{"formula": "akimotoite (magnesium metasilicate)", "lab value": "MgSiO3 (enstatite, Pbca): band gap = 8.8 eV (300 K, normal-incidence specular reflectance)", "xc": "HSE", "calculated band-gap energy [eV]": 8.17}
{"formula": "SrGa2GeN4", "sg": "Cmc21", "xc": "r²SCAN", "calculated band-gap energy [eV]": 1.47}
{"formula": "ZrHfFeS5", "sg": "Pc", "xc": "r2SCAN+rVV10", "calculated band-gap energy [eV]": 0.00}
{"formula": "Li2AgAsS4", "sg": "I-4", "xc": "r²SCAN", "calculated band-gap energy [eV]": 1.85}
{"formula": "Co3VY", "sg": "Pmmn", "xc": "r²SCAN", "calculated band-gap energy [eV]": 0.00}
{"formula": "ordered GaAs0.75P0.25", "sg": "P-43m", "lab value": "GaAs0.75P0.25 (alloy, F-43m): band gap = 1.72 eV (film, photoluminescence)", "xc": "HSE", "calculated band-gap energy [eV]": 1.67}
{"formula": "copper molybdate-III", "sg": "P-1", "xc": "r²SCAN", "calculated band-gap energy [eV]": 1.23}
{"formula": "CoNiO3", "sg": "R3c", "xc": "r2SCAN+U+rVV10", "calculated band-gap energy [eV]": 0.00}